DFT results

[GFN1-xTB (tight binding)] GeSi2N4 (space group #11), +2% uniaxial strain along [010]: atomic volume = 12.0 Å³ per atom
[r2SCAN+rVV10] VSnS2Se2, sheet: net magnetization = 0.17 μB per atom
[LDA] ordered CdSe0.5Te0.5 (space group #160) (remark: without LO-TO splitting): highest-frequency Γ mode without LO–TO splitting = 184 cm-1
[LDA+U] V3InO6 (space group #146), spins alternating (10-10) planes: net magnetization = 0.00 μB per atom
[r2SCAN+rVV10+SOC] WTe2 (space group Pmn21): atomic volume = 26.3 Å³ per atom
[vdW-DF-C09] K2S (space group Pnma): directional harmonic mean hole mass ⟨1/mh*⟩⁻¹ = 1.823 m₀
[PBEsol] vacancy-ordered double perovskite Cs2TeCl6, -1.5% uniaxial strain along [110]: ρ = 3.564 g/cc, mean nearest-neighbour (NN) spacing = 2.788 Å, minimum distance from Cs to its nearest neighbors = 3.637 Å, maximum distance from Cs to its first-shell neighbors = 3.699 Å, mean transverse strain ε_trans = 0.388 %; vs observed: unstrained Cs2TeCl6 (K2PtCl6 type, Fm-3m): density 3.49 g/cm³ (298 K, pycnometry in toluene)
[HSE06] ordered Cd0.5Zn0.5O (space group #115), -1.2% biaxial strain in the (001) plane: theoretical minimum direct band gap = 1.428 eV
[PBEsol] TaAl2 (space group #180): softest optical mode frequency at q = 0 (negative if unstable) = -63.59 cm-1
[AM05] Na2GeO3 (space group #36), at 5 GPa: atomic volume = 13.0 Å³ per atom; vs observed: Na2GeO3 (Cmc21) at ambient pressure: volume 13.78 Å³/atom (diffraction)
[PBE] Ba2BiTaO6 (space group #25) (remark: doubtful): directional harmonic mean hole mass ⟨1/mh*⟩⁻¹ = 1.019 m₀
[PBEsol] TiMoRuCo (space group #47): N(E) within ~0.2 eV of EF = 1.234 states/eV per atom, average vF = 3.701 10⁵ m/s
[MACE-MPA-0+D3(BJ) (machine-learned potential)] Pb3HfTi2O9 (space group #8): formation energy from the elements = -2.60 eV atom⁻¹
[PBEsol] PtO2, 2D sheet, +0.8% biaxial strain in its plane: softest optical mode frequency at q = 0 (negative if unstable) = 490.2 cm-1
[SevenNet-l3i5 (machine-learned potential)] chalcopyrite LiInTe2, +1.5% biaxial strain in the (001) plane: softest optical mode frequency at q = 0 (negative if unstable) = 39.78 cm-1
[GLLB-SC] MoWSSe3 (space group P3m1), +1.5% uniaxial strain along [0001] (remark: doubtful): directional harmonic mean hole mass ⟨1/mh*⟩⁻¹ = 0.984 m₀
[PET-OMat-S (machine-learned potential)] TiCrB (space group P-62m): atomic volume = 11.0 Å³ per atom
[PBE] Cr2F3Cl3, 2D sheet, +2.4% uniaxial strain in its plane, at right angles to a shortest lattice vector, other dimensions held (remark: doubtful): E_vac − E_CBM = 4.68 eV
[GFN1-xTB (tight binding)] Sn2GeSi7 (space group R3m), +3% biaxial strain in the (0001) plane: strain energy per atom = 15.08 meV/atom, average in-plane stress (tensile positive) = 3.279 GPa
[rVV10] rock-salt InSe (space group #225): formation energy from the elements = -0.46 eV atom⁻¹; vs observed: InSe (phase not stated): formation enthalpy -118 kJ/mol (powder, 298.15 K, uncertainty 13 kJ/mol, auxiliary data not documented, oxygen combustion calorimetry)
[PBE] ordered Ba0.8Ca0.2O (space group #139): formation energy from the elements = -2.51 eV atom⁻¹
[MACE-MPA-0 (machine-learned potential)] Co4Hf4Si7 (space group I4/mmm), -1% uniaxial strain along [001]: strain energy per atom = 1.421 meV/atom, uniaxial stress (+ tensile, − compressive) = -3.317 GPa
[r²SCAN] anti-K2NiF4-type Ba4Sb2O, -3% uniaxial strain along [110]: strain energy per atom = 7.088 meV/atom, uniaxial stress (+ tensile, − compressive) = -2.047 GPa
[LDA] Co4IrSi10 (space group #12): N(E) within ~0.4 eV of EF = 0.367 states/eV per atom